Formula & Space group & System & Method & Remark & ω_max(Γ) [cm-1] & expt. \\
\hline
Ta₂GaSi & R3m, No. 160 & - & DFT-r2SCAN & without LO-TO splitting & 435 & - \\
PtCo2Al & I-4m2 & - & EAM (force field) & without LO-TO splitting & 314 & - \\
ordered LiTa₀.₅Nb₀.₅O₃ & Imm2, No. 44 & - & MACE-MPA-0 (machine-learned potential) & without LO-TO splitting & 910 & - \\
CaZn2In & P4/mmm & - & DFT-r2SCAN & without LO-TO splitting & 214 & - \\
BaPtBiO6 & P312 & +1% uniaxial strain along [11-20], other dimensions held & DFT-r2SCAN & without LO-TO splitting & 633 & - \\
TlInCd₂F₄Cl₂ & I4mm, No. 107 & at 4 GPa & DFT-PBEsol & without LO-TO splitting & 452 & - \\
ordered In₂S₀.₅Se₀.₅ & C2/m, No. 12 & - & r2SCAN+rVV10 & without LO-TO splitting & 180 & - \\
MgAuGaSe₃ & Cm, No. 8 & - & PET-MAD-S 1.6 (machine-learned potential) & without LO-TO splitting & 294 & - \\
NiCo₃ & Pm-3m, No. 221 & on the lattice of MoCo3 & DFT (LDA) & without LO-TO splitting & 217 & - \\
hexagonal MoP & - & +0.8% uniaxial strain along [1-100] & rVV10 & without LO-TO splitting & 387 & unstrained MoP (P-6m2): highest zone-centre phonon 409 cm⁻¹ (single crystal, Raman at room temperature) \\
NaZnSO4F & C2/c & - & CAM-B3LYP & without LO-TO splitting & 1175 & - \\
ZnBiS₂I & C2/m, No. 12 & - & PET-OMat-S (machine-learned potential) & without LO-TO splitting & 303 & - \\
Sn₂Cd₂ZnTe₅ & R3m, No. 160 & - & PET-OMat-S+D3(BJ) (machine-learned potential) & without LO-TO splitting & 163 & - \\
rock-salt InAs & Fm-3m & -2% biaxial strain in the (001) plane & GFN1-xTB (tight binding) & without LO-TO splitting & 242 & unstrained InAs (F-43m): highest zone-centre phonon 217 cm⁻¹ (at room temperature, by Raman scattering) \\
ordered MgAl₁.₅In₀.₅O₄ & Cm, No. 8 & on the lattice of Mg2Al3GaO8 & DFT-r2SCAN & without LO-TO splitting & 854 & - \\
ordered AuMg₀.₅Zn₀.₅As & P-4m2, No. 115 & - & GAM & doubtful: it relaxed to a cell whose proportions differ from the given one's by over 8%; without LO-TO splitting & 189 & - \\
NaBaOH & P4/nmm, No. 129 & - & SevenNet-l3i5 (machine-learned potential) & without LO-TO splitting & 882 & - \\
LuNbO₄ & C2/m, No. 12 & - & DFT-r2SCAN & without LO-TO splitting & 859 & - \\
Ru3Pt2Ni & P4/mmm & - & MACE-MPA-0 (machine-learned potential) & without LO-TO splitting & 206 & - \\
Zr3NiO & Cmcm & +0.75% biaxial strain in the (010) plane & DFT-r2SCAN & without LO-TO splitting & 415 & - \\
B4P2AsSb & P3m1 & - & PET-OMat-S (machine-learned potential) & without LO-TO splitting & 750 & - \\
RuAl₂ & I4/mmm, No. 139 & +2.25% uniaxial strain along [001] & PET-OMAD-S (machine-learned potential) & without LO-TO splitting & 413 & - \\
GaSnSb & P-3m1, No. 164 & - & MACE-MPA-0 (machine-learned potential) & without LO-TO splitting & 204 & - \\
cotunnite HfO2 & Pnma & -1% uniaxial strain along [010] & DFT-PBEsol & without LO-TO splitting & 693 & unstrained HfO2 (P21/c): highest zone-centre phonon 773 cm⁻¹ (Raman scattering) \\
KAgF2 & P63/mmc & - & r2SCAN+D4 & without LO-TO splitting & 355 & - \\
ordered Zr₀.₅Ti₀.₅Al₃ & P4/mmm, No. 123 & - & DFT-PBEsol & without LO-TO splitting & 341 & - \\
La₆SbPSe₄ & C2/m, No. 12 & on the lattice of La6AsPSe4 & PET-OMat-S (machine-learned potential) & without LO-TO splitting & 242 & - \\
Zr₃MoCu₂ & P4/mmm, No. 123 & - & DFT-PBEsol & without LO-TO splitting & 213 & - \\
W₃VCN & Imm2, No. 44 & +3% biaxial strain in the (010) plane, other dimensions held & PET-MAD-S 1.6 (machine-learned potential) & without LO-TO splitting & 673 & - \\
Ba2SrInN & P4/mmm & - & DFT-PBEsol & without LO-TO splitting & 163 & - \\
ScZrGa & I4mm & - & DFT-PBEsol & without LO-TO splitting & 227 & - \\
TiAgB & Cmcm, No. 63 & +1.2% biaxial strain in the (100) plane & DFT-r2SCAN & without LO-TO splitting & 812 & - \\